Simulation summary

compound; space group; system; method; remark; volume [Å³ per atom]; lab value
Nb₆C₅N; P-31m; ε_biax = -0.5% in the (0001) plane; PET-OMAD-S (machine-learned potential); -; 10.8; -
Sc₄PAsBi₂; P2/m; ε_biax = -1% in the (010) plane; PBEsol; -; 22.1; -
CaTe2O5; C2/c; -; PBEsol; -; 16.3; CaTe2O5 (P21/c): volume = 16.87 Å³/atom (293 K, diffraction)
Na₂SeS; P6₃mc; ε_biax = -0.8% in the (10-10) plane; r2SCAN; -; 23.2; -
cesium silver bismuth bromide double perovskite; -; -; LDA; -; 33.6; -
CdLaPd₂; R-3m; -; r2SCAN; -; 22.1; -
LiYCu₄; F-43m; -; r2SCAN; -; 14.9; -
MgSn₂O₃; C2/m; ε_biax = -3% in the (001) plane; r2SCAN+D3(BJ); -; 15.8; -
L12 FePd3; Pm-3m; at 7.5 GPa; EAM (force field); -; 13.5; -
Ag2Cu3NiSn2; Pm; -; PBEsol; -; 15.0; -
Hg2MgSeTe2; P3m1; -; TM; -; 31.8; -
tetragonal hafnium oxide; -; -; MACE-MPA-0 (machine-learned potential); -; 11.3; HfO2 (P21/c): volume = 11.53 Å³/atom (diffraction)
Bi2RuCoO6; C2/m; -; PBEsol; -; 11.7; -
NbTe₄ (niobium tetratelluride); P4/mcc; ε_biax = +0.75% in the (100) plane; MACE-MPA-0 (machine-learned potential); -; 29.8; unstrained NbTe4 (P4/mcc): volume = 27.67 Å³/atom (diffraction)
PbH₃BrClF; Pnma; -; r2SCAN+D3(BJ); -; 21.0; -
PbRu₂S₆; P-31m; pressure: 4 GPa; PBEsol; -; 17.6; -
Cu3In2Ge; Amm2; -; PET-OMAD-S (machine-learned potential); -; 16.3; -
HfTaV₂C₄; C2/m; +4.5% axial strain in the [100] direction; PBEsol; -; 10.4; -
C6Al2Cl10N2S4; P-1; at 4.5 GPa; rVV10; -; 18.1; C6Al2Cl10N2S4 (P-1) at ambient pressure: volume = 22.63 Å³/atom (293 K, diffraction)
InAs (indium arsenide); Cmcm; -; PET-MAD-S 1.6 (machine-learned potential); doubtful; 23.8; InAs (F-43m): volume = 27.79 Å³/atom (diffraction)
SrMgLi₂Ga₂; P-3m1; -; PBEsol; -; 22.0; -
CoAg; P3m1; -; EAM (force field); -; 14.3; -
Sn3PtS6Se2; P3m1; -; r2SCAN+D3(BJ); -; 22.8; -
RbYbBr₃; Pm-3m; -; PBEsol; -; 34.4; -
BeHg₃S₄; P-43m; -; PBEsol; -; 22.1; -
InCoS2; R-3m; -; r2SCAN; -; 18.5; -
Ge₃Sc₂Se₃Te₃; R3m; -; rev-vdW-DF2; -; 26.1; -
SrCaZr₂O₆; I-42m; -; MACE-MPA-0 (machine-learned potential); -; 14.0; -
LuInH₄F₂; I4/mmm; -; HSE06; -; 16.9; -
Co4Pd; I4/mmm; -1.5% biaxial strain in the (100) plane; PET-OMat-S (machine-learned potential); -; 11.6; -
LaScPd₂InGa; Cm; -; SevenNet-0 (machine-learned potential); -; 21.7; -
Fe₂Pt₂Ni₅; C2/m; -; MACE-MPA-0 (machine-learned potential); -; 12.4; -